First-principles data

PbGe2 (space group Imm2)
functional: optB88-vdW
calculated band gap: 0.00 eV

monoclinic SnO2 (space group C2/m, #12)
functional: r2SCAN
average volume per atom: 14.0 A^3/atom
measured: SnO2 (P42/mnm): volume = 11.92 Å³/atom (diffraction)

triclinic LaO2 (space group P-1, #2)
functional: PBEsol
remark: without LO-TO splitting
maximum zone-center phonon frequency (no LO-TO splitting): 998 1/cm

rhombohedral Ti6GaO (space group R-3, #148)
functional: MACE-MPA-0 (machine-learned potential)
second-order elastic constant C44: 28.75 GPa
Poisson's ratio (Hill): 0.409
vL (polycrystal): 5.655 km/s
speed of sound (shear waves, polycrystal): 2.218 km/s
Debye temperature from elastic constants: 302.9 K

ScLaAgCu (space group F-43m)
functional: PBEsol
DOS near EF (about ±0.2 eV): 0.964 states/eV per atom
second-order elastic constant C11: 92.58 GPa
second-order elastic constant C12: 61.06 GPa
second-order elastic constant C44: -6.05 GPa
Drude ħω_p (rms average over x, y and z): 4.224 eV
bulk resistivity × MFP, directional mean: 12.06 10⁻¹⁶ Ω m²

rhombohedral NaNO3 (space group R32, #155)
functional: vdW-DF-cx
calculated band gap: 2.72 eV

monoclinic ordered Sr0.75Ca0.25Ge (space group Cm, #8)
functional: MACE-MPA-0 (machine-learned potential)
incompressibility: 40 GPa

orthorhombic Ti4CN3 (space group Cmmm, #65)
functional: HSE06
DOS near EF (about ±0.2 eV): 0.247 states/eV per atom

cubic ZrRh2Zn (space group Fm-3m, #225), with the lattice vectors of TiRh2Zn
functional: r2SCAN
DOS near EF (about ±0.2 eV): 0.175 states/eV per atom
mean Fermi velocity ⟨vF⟩: 5.478 10⁵ m/s
Drude ħω_p (rms average over x, y and z): 3.238 eV
bulk resistivity × MFP, directional mean: 30.44 10⁻¹⁶ Ω m²

Ti3Pt2Ga (space group P4/mmm)
functional: r2SCAN
ρab (phonon-limited, 300 K): 33.42 μΩ·cm
300 K lattice-scattering resistivity along c: 28.01 μΩ·cm
EPC constant λ: 0.538
mean free path of electrons at 300 K: 3.197 nm

η-Mn3N2 (space group I4/mmm), +3% biaxial strain in the (001) plane
functional: r2SCAN
net magnetization: 0.00 Bohr magnetons per atom

orthorhombic Mo2PtNi (space group Pmm2, #25)
functional: RPA@r2SCAN
formation enthalpy: -0.18 eV/atom

cubic HfFeIrGa (space group F-43m, #216)
functional: revTPSS
average volume per atom: 14.3 A^3/atom

tetragonal LiSr2AgO4 (space group P4/mmm, #123)
functional: r2SCAN
remark: without LO-TO splitting
maximum zone-center phonon frequency (no LO-TO splitting): 584 1/cm

Sr3Ta2O8 (space group R-3m)
functional: LDA
average volume per atom: 14.7 A^3/atom

orthorhombic ordered Cd0.75Zn0.25Te (space group Amm2, #38), +3% strain applied along the [100] axis
functional: HSE06
remark: without LO-TO splitting
maximum zone-center phonon frequency (no LO-TO splitting): 161 1/cm

rhombohedral MnSiO3 (space group R-3, #148)
functional: PBEsol
formation enthalpy: -2.18 eV/atom
measured: MnSiO3 (rhodonite, P-1): formation enthalpy = -1320.9 kJ/mol (298.15 K)

Pb2BiNbO6 (space group R3)
functional: N12-SX
calculated band gap: 3.26 eV

Li2GeSiS4 (space group Fmm2)
functional: r2SCAN
remark: without LO-TO splitting
maximum zone-center phonon frequency (no LO-TO splitting): 529 1/cm

LiSrAs (space group P63/mmc)
functional: QSGW
calculated band gap: 2.39 eV

orthorhombic TaTiC2 (space group Pmmn, #59)
functional: PBEsol
formation enthalpy: -0.86 eV/atom

monoclinic La6AsP3Se2 (space group C2, #5)
functional: SevenNet-0 (machine-learned potential)
formation enthalpy: -1.79 eV/atom

tetragonal Ba2InO3Br (space group P4/nmm, #129), +2% (001) biaxial strain, out-of-plane dimension fixed
functional: PBEsol
total energy per atom referenced to zero strain: 8.403 meV atom⁻¹
mean in-plane stress (negative in compression): 3.232 GPa

cubic CuPdZnGa (space group F-43m, #216)
functional: PBEsol
second-order elastic constant C44: 73.96 GPa
Drude ħω_p (rms average over x, y and z): 8.651 eV
bulk resistivity × MFP, directional mean: 7.675 10⁻¹⁶ Ω m²
Poisson's ratio (Hill): 0.415

rhombohedral NiSnF6 (space group R-3, #148)
functional: vdW-DF-C09
remark: doubtful: it relaxed to a cell whose proportions differ from the given one's by over 8%
net magnetization: 0.25 Bohr magnetons per atom

monoclinic Ba2LaTaO6 (space group P2_1/c, #14)
functional: optB86b-vdW
remark: doubtful: it includes the strain energy of another functional's geometry
formation enthalpy: -3.37 eV/atom

tetragonal MgLa2Al (space group P4/mmm, #123)
functional: MACE-MPA-0 (machine-learned potential)
formation enthalpy: -0.25 eV/atom

rhombohedral Zr2Nb5 (space group R-3m, #166)
functional: PBEsol
second-order elastic constant C33: 163.5 GPa
second-order elastic constant C44: 32.05 GPa
Poisson's ratio (Hill): 0.429
vL (polycrystal): 4.588 km/s
speed of sound (shear waves, polycrystal): 1.621 km/s
Debye temperature from elastic constants: 206.9 K

monoclinic ScGa2AlO6 (space group C2/m, #12)
functional: MACE-MPA-0+D3(BJ) (machine-learned potential)
remark: without LO-TO splitting
maximum zone-center phonon frequency (no LO-TO splitting): 711 1/cm

cubic Mn3ZnC (space group Pm-3m, #221)
functional: HSE06
DOS near EF (about ±0.2 eV): 0.118 states/eV per atom
spin polarization near EF: 34.00 %
maximum site-projected spin moment: 3.661 μ_B
measured: ordered moment = 1.6 μB (cubic, for Mn, ferromagnetic cubic phase, between 233 K and 380 K)

rhombohedral ordered HgS0.375Se0.625 (space group R3m, #160)
functional: PET-OMat-S+D3(BJ) (machine-learned potential)
second-order elastic constant C44: 13.12 GPa
Poisson's ratio (Hill): 0.363
vL (polycrystal): 3.023 km/s
speed of sound (shear waves, polycrystal): 1.401 km/s
Debye temperature from elastic constants: 154.5 K

rhombohedral CaZrO3 (space group R-3, #148)
functional: MS-PBEl
remark: doubtful
hole effective mass mh* harmonically averaged over directions: 2.590 m0